DFT results

InAl$_3$P$_4$ (Pmm2, #25) was studied in DFT-LDA, where its average volume per atom equals 21.2 Å³/atom. TaRu$_5$Si$_4$ (P4/mmm, #123) was studied in PET-MAD-S 1.6 (machine-learned potential), where its average volume per atom equals 13.0 Å³/atom. Li$_2$Mg$_2$TlGaO$_6$ (C2, #5) (+1.5% biaxial strain in the (001) plane) was studied in MACE-MPA-0 (machine-learned potential), where its average volume per atom equals 10.5 Å³/atom. Within MACE-MPA-0 (machine-learned potential), ScTi3N4 (Pm-3m) is found to have an average volume per atom of 10.0 Å³/atom. Within DFT-LDA, GaAl$_2$SbAs$_2$ (Imm2, #44) is found to have an average volume per atom of 24.1 Å³/atom. TiSiC$_2$ (P$\bar{4}$m2, #115) was studied in DFT (r2SCAN), where its average volume per atom equals 11.7 Å³/atom. Ni2PbO4 (Fd-3m) was studied in HSE12, where its average volume per atom equals 11.6 Å³/atom. When AgAlSe2 (I-42d) is measured, the volume is 23.83 Å³/atom (diffraction). silver aluminium selenide (AgAlSe$_2$) (R$\bar{3}$m, #166) was studied in PET-OMat-S+D3(BJ) (machine-learned potential), where its average volume per atom equals 22.7 Å³/atom. K$_3$TeO$_3$F$_3$ (R3, #146) was studied in DFT (r2SCAN) (remark: doubtful: two programs disagree under PBEsol), where its average volume per atom equals 17.1 Å³/atom. Within PET-OMAD-S (machine-learned potential), Cs2PbBrCl2I (Imm2) is found to have an average volume per atom of 42.6 Å³/atom. Cs$_2$AuCdI (P4/nmm, #129) (at 4 GPa) was studied in HSEsol+SOC, where its average volume per atom equals 33.8 Å³/atom. Measurements on unstrained CuInSe2 (I-42d) find a volume of 24.29 Å³/atom (diffraction). chalcopyrite copper indium diselenide (-1.6% uniaxial strain along [110]) was studied in DFT (PBEsol), where its average volume per atom equals 23.9 Å³/atom. Within DFT-LDA, SrPtZn$_2$Ga (Imm2, #44) is found to have an average volume per atom of 18.9 Å³/atom. Within DFT-LDA, SnGeS$_4$ (Cmmm, #65) is found to have an average volume per atom of 20.9 Å³/atom. Within DFT (PBEsol), Ba$_2$AuO$_2$Cl (R$\bar{3}$m, #166) is found to have an average volume per atom of 25.2 Å³/atom. Within Tersoff (force field), SiGe (Pmma, #51) (at 3 GPa) is found to have an average volume per atom of 20.6 Å³/atom. InTiPt$_6$ (P4/mmm, #123) was studied in r2SCAN-L, where its average volume per atom equals 16.0 Å³/atom. YGeTe (P4/nmm) was studied in DFT (PBEsol), where its average volume per atom equals 24.2 Å³/atom. Pb$_2$Sn$_2$Se$_2$STe (Cm, #8) was studied in DFT (PBEsol), where its average volume per atom equals 27.8 Å³/atom. Within PET-OMat-S (machine-learned potential), Cr2Co (Fd-3m) is found to have an average volume per atom of 11.5 Å³/atom. Within hybrid DFT (HSE06), Ta$_2$Rh$_3$Au (Pm, #6) is found to have an average volume per atom of 15.5 Å³/atom. HfZrTi$_2$S$_8$ (P3m1, #156) (-1% uniaxial strain along [11-20]) was studied in DFT-LDA, where its average volume per atom equals 18.9 Å³/atom. Within HISS, ZrAu$_4$ (I4/m, #87) is found to have an average volume per atom of 17.9 Å³/atom. Within OFR2, lead(IV) sulfide (PbS$_2$) (Pa$\bar{3}$, #205) is found to have an average volume per atom of 26.9 Å³/atom. Within hybrid DFT (HSE06), Sn$_2$Si$_2$CGe$_3$ (Pmm2, #25) is found to have an average volume per atom of 21.3 Å³/atom. Within MACE-MPA-0 (machine-learned potential), Cr$_5$Ru$_3$ (P4/mmm, #123) is found to have an average volume per atom of 12.7 Å³/atom. PdAl$_2$ (Fm$\bar{3}$m, #225) (+3.6% biaxial strain in the (001) plane) was studied in DFT (PBEsol), where its average volume per atom equals 17.5 Å³/atom. Within DFT (r2SCAN), HgZn3O4 (P-4m2) is found to have an average volume per atom of 13.0 Å³/atom. Within DFT (PBEsol), rhombohedral gadolinium oxyfluoride is found to have an average volume per atom of 13.6 Å³/atom. Al$_3$BN$_2$As$_2$ (P3m1, #156) was studied in HISS, where its average volume per atom equals 13.8 Å³/atom. MnAsS4 (C2/m) was studied in rVV10, where its average volume per atom equals 19.6 Å³/atom. Within N12, PtNiSi (P3m1, #156) (+2.4% uniaxial strain along [1-100]) (remark: doubtful: it relaxed to a cell whose proportions differ from the given one's by over 8%) is found to have an average volume per atom of 13.0 Å³/atom.